Sc3PTe (space group P21/m) by PET-MAD-S 1.6 (machine-learned potential) -> bulk modulus B 79 GPa
(11-20) rhombohedral Au1 Ba2 N1 surface (space group R3m), 7.9 Å thick by DFT-HSE06 -> calculated smallest valence-to-conduction band gap at the same k-point 1.389 eV
rhombohedral Br3 Li1 Sn1 (space group R3c) by GW (G0W0 from r2SCAN) -> calculated smallest valence-to-conduction band gap at the same k-point 4.208 eV
orthorhombic ordered In0.75Ga0.25As0.5P0.5 (space group Pmm2) by CAM-B3LYP -> calculated band gap 3.41 eV
MgCoAs (space group Pnma), (010) surface, 5.9 Å film by HISS (remark: doubtful: it includes the strain energy of another functional's geometry) -> surface energy σ 1.27 J m⁻²
hexagonal Cu1 Gd1 In1 (space group P-62m) by MACE-MPA-0 (machine-learned potential) (remark: without LO-TO splitting) -> ω_max(Γ) 158 cm-1
Cu3Au-type TiIr3, molybdenum-for-titanium substitution (Mo_Ti), on 1 of 8 sublattice sites by DFT-r2SCAN -> ΔE_sub 1.35 eV
tetragonal Al3 Fe4 V1 (space group P4/mmm), neutral vacancy on the vanadium sublattice (v_V), 32 atoms per supercell by DFT-PBEsol -> density of states N(E) averaged over approximately E_F ± 0.4 eV 1.077 states/eV per atom, spin polarization P close to the Fermi level -52.42 %, largest single-site spin moment (m_max) 0.721 μ_B
β-MgMoO4 by LDA+U -> calculated largest energy gap near the Fermi level 3.615 eV, calculated E_LUMO − E_HOMO 3.615 eV [measured: band gap 4.97 eV (single crystal, optical absorption edge)]
rhombohedral Cd4 S4 Se3 Zn3 (space group R3m), bromine-for-sulfur substitution (Br_S) (site 3 of 4), on 1 of 12 sublattice sites by vdW-DF2 -> calculated largest energy gap near the Fermi level 0.537 eV, calculated E_LUMO − E_HOMO 0.000 eV
Mg6PtGa2 (space group P-62m) by PET-OMat-S (machine-learned potential) -> volume per atom 19.5 Å3/atom
cubic N3 Y4 (space group Pm-3m), carbon-for-nitrogen substitution (C_N), on 1 of 24 sublattice sites by DFT-HSE06 (remark: doubtful) -> ΔE_sub 2.50 eV